Computed values

GaSnSb [P-3m1, No. 164], -1.5% [1-100] uniaxial strain; DFT-HSE06; V/N 31.1 A^3/atom
GaAl3SbAs3 [R3m, No. 160]; DFT-PBEsol; V/N 24.2 A^3/atom
TaMoIr2 [Cmmm, No. 65]; PET-OMAD-S (machine-learned potential); V/N 15.0 A^3/atom
La2IrAg [P21/m, No. 11]; vdW-DF-C09; V/N 25.2 A^3/atom
Be4Se3S [Amm2]; DFT-PBEsol; V/N 16.9 A^3/atom
Sn7C [Pm, No. 6]; DFT-HSE06; V/N 29.4 A^3/atom
NaCl-type BaTe, under biaxial strain of +1.5% in the (110) plane; PET-OMat-S (machine-learned potential); V/N 45.4 A^3/atom [experiment: unstrained BaTe (Fm-3m): volume 42.62 Å³/atom (diffraction)]
ScRh2PtB [P4/mmm, No. 123]; r2SCAN+SOC; V/N 14.0 A^3/atom
CaZn2P2 [P-3m1]; PET-OMat-S (machine-learned potential); V/N 19.4 A^3/atom [experiment: volume 19.31 Å³/atom (diffraction)]
MgCaO2 [R-3m]; r2SCAN+D3(BJ); V/N 11.3 A^3/atom
AlSb2O4Br [P4/mmm, No. 123]; vdW-DF; V/N 16.1 A^3/atom
CuPt-ordered GaAlAs2; GFN1-xTB (tight binding); V/N 22.8 A^3/atom
Ta8Ag [I4/mmm, No. 139]; optPBE-vdW; V/N 18.3 A^3/atom
W3Ta [Pmm2, No. 25]; SevenNet-0 (machine-learned potential); V/N 16.8 A^3/atom
InSbSSe2 [P3m1, No. 156]; rVV10; V/N 26.5 A^3/atom
SrZnInCdGa [C2, No. 5]; DFT-PBEsol; V/N 23.1 A^3/atom
MoSi5Sn6 [P3m1, No. 156]; DFT-PBEsol; V/N 27.4 A^3/atom
Hf2NbAl [P4/mmm, No. 123]; DFT-r2SCAN; V/N 19.3 A^3/atom
Sc3AlN4 [R-3m, No. 166], under biaxial strain of +2% in the (0001) plane; PET-OMat-S (machine-learned potential); V/N 11.1 A^3/atom
SrAg2SiSTe3 [Cm]; DFT-PBEsol; V/N 28.4 A^3/atom
Sb2S2Te [R-3m, No. 166], under biaxial strain of -0.75% in the (0001) plane; PET-OMAD-S+D3(BJ) (machine-learned potential); V/N 24.5 A^3/atom
CaYS2 [P4/mmm, No. 123]; DFT-PBEsol; V/N 21.0 A^3/atom
Fe5Al4Si [P4/mmm, No. 123]; optB88-vdW; V/N 11.5 A^3/atom
WFe2Ni [P4/mmm, No. 123], at 7.5 GPa; EAM (force field) (remark: doubtful: it relaxed to a cell whose proportions differ from the given one's by over 8%); V/N 11.6 A^3/atom